Task: estimate the MACE-MPA-0+D3(BJ) (machine-learned potential) result for Ga4Al2P3Sb3 (space group Pmm2, orthorhombic).
Answer: mean atomic volume 24.0 Å³/atom

Task: estimate the PET-OMAD-S (machine-learned potential) result for ordered Cd0.2Zn0.8S (space group R3m, rhombohedral) (-1.2% biaxial strain in the (0001) plane).
Answer: mean atomic volume 19.9 Å³/atom

Q: What does LDA give for Pb2SiC (space group R3m)?
A: The mean atomic volume is 22.9 Å³/atom.

Task: estimate the PET-MAD-S 1.6 (machine-learned potential) result for MgCu7S6Se2 (space group P3m1, trigonal).
Answer: mean atomic volume 18.5 Å³/atom

Q: What does SCAN give for BaSrTi2O6 (space group Pmm2, orthorhombic) (+1.6% uniaxial strain along [001])?
A: The mean atomic volume is 12.6 Å³/atom.

Q: What does LDA give for B2 NiGa (-1% biaxial strain in the (110) plane)?
A: The mean atomic volume is 11.4 Å³/atom.
Measurements on unstrained NiGa (Pm-3m) find a volume of 12.02 Å³/atom (diffraction).

Q: What does PET-MAD-S 1.6 (machine-learned potential) give for Co3PtSi4 (space group R3) (at 4 GPa)?
A: The mean atomic volume is 11.3 Å³/atom.

Task: estimate the AM05 result for wurtzite InSb (space group P63mc, hexagonal).
Answer: mean atomic volume 35.4 Å³/atom
When InSb (F-43m) is measured, the volume is 34.12 Å³/atom (diffraction).

Task: estimate the PBE result for Cu2SiO4 (space group I41/amd, tetragonal) (+1.6% biaxial strain in the (001) plane).
Answer: mean atomic volume 11.3 Å³/atom

Q: What does PBE give for Zr2Ti3N5 (space group R-3m) (+1% biaxial strain in the (0001) plane)?
A: The mean atomic volume is 10.8 Å³/atom.

Q: What does PBE+D3(BJ) give for AgHP2O6 (space group R32, rhombohedral)?
A: The mean atomic volume is 8.0 Å³/atom.

Q: What does r2SCAN give for In2GaAsSb2 (space group Pmn21, orthorhombic) (+1.2% uniaxial strain along [100])?
A: The mean atomic volume is 30.9 Å³/atom.